Calculated properties

At the DFT-PBEsol level, ReFeAs (P-62m, hexagonal) (P = 5 GPa) shows a net magnetization of 0.09 μB/atom.
According to SevenNet-l3i5 (machine-learned potential), platinum silicide (Fm-3m, cubic) has a GH of 18.15 GPa, an isotropic Young's modulus in the Voigt–Reuss–Hill (VRH) scheme of 52.67 GPa and a ΔE (vs. Pnma phase) of 282.8 meV per atom.
According to TPSS, AlIn2GaN4 (Cm, monoclinic) ([010]–[100] shear strain: +2.25%) has a directionally averaged hole effective mass (harmonic mean) of 0.231 m_e.
According to DFT-PBE, Co2HfV2 (I4/mmm) has an average DOS within approximately ±0.2 eV of the Fermi level of 0.844 states/eV per atom.
According to DFT-PBE, ZrTi2MoSi8 (C222) (-1.2% uniaxial strain along [001]) has a largest Zr–ligand distance in the first coordination shell of 2.862 Å and an average strain perpendicular to the loading direction of 0.193 %.
At the DFT-PBE level, Ca2CoPd2Sb4 (I4/mmm, tetragonal) shows a unit-cell edge length a of 4.466 Å and a c-axis lattice parameter of 41.53 Å.
At the PET-OMat-S+D3(BJ) (machine-learned potential) level, LiLaSb2O7 (I-4m2) (-4.5% biaxial strain in the (001) plane) shows a volume of 13.4 A^3/atom.
At the DFT-PBE level, CoPt2NiSi4 (Pm, monoclinic) ((001)-plane biaxial strain: +4.5%) shows an average DOS within approximately ±0.2 eV of the Fermi level of 0.335 states/eV per atom, an energy relative to the unstrained structure of 45.88 meV per atom and a mean in-plane stress σ∥ (positive = tensile) of 10.76 GPa.
At the WC level, ordered TiSi0.75Ge0.25 (P2/m, monoclinic) (+2% biaxial strain parallel to (100), zero out-of-plane strain) shows a calculated energy gap of 0.00 eV.
At the DFT-PBEsol level, tetragonal silicon disulfide ((001)-plane biaxial strain: +1.5%) (remark: without LO-TO splitting) shows an ω_max(Γ) of 542 1/cm. When unstrained SiS2 (bulk chain structure of edge-sharing tetrahedra, Ibam) is measured, the highest zone-centre phonon is 630 cm⁻¹ (Raman).
At the RPBE level, WTi3O8 (Cmmm) shows an average DOS within approximately ±0.4 eV of the Fermi level of 0.528 states/eV per atom.
At the vdW-DF-cx level, Ag2TlSe2 (I4/mmm) shows a volume of 24.1 A^3/atom.
At the DFT-PBEsol level, tetragonal lanthanum dicarbide (+0.8% uniaxial strain parallel to [001]) shows an average DOS within approximately ±0.2 eV of the Fermi level of 0.337 states/eV per atom, a ⟨vF⟩ of 7.389 10⁵ m/s, an energy relative to the unstrained structure of 1.031 meV per atom and a σ (uniaxial, tension positive) of 2.807 GPa.
According to PET-OMat-S (machine-learned potential), Ge2BiSbTe5 (P1, triclinic) (P1-type order, 56% pairs of dissimilar atoms) has a GH of 12.92 GPa, an isotropic Young's modulus in the Voigt–Reuss–Hill (VRH) scheme of 31.46 GPa, an ω_max(Γ) of the simulation cell of 164.3 1/cm and an energy relative to the ordered Cm structure of -2.806 meV per atom.
According to SCAN, Hf2TiVN4 (Cmmm) (-1% biaxial strain in the (001) plane) (remark: doubtful) has a volume of 10.4 A^3/atom.
According to r2SCAN+rVV10, IrP4 (Immm, orthorhombic) has an average DOS within approximately ±0.2 eV of the Fermi level of 0.252 states/eV per atom.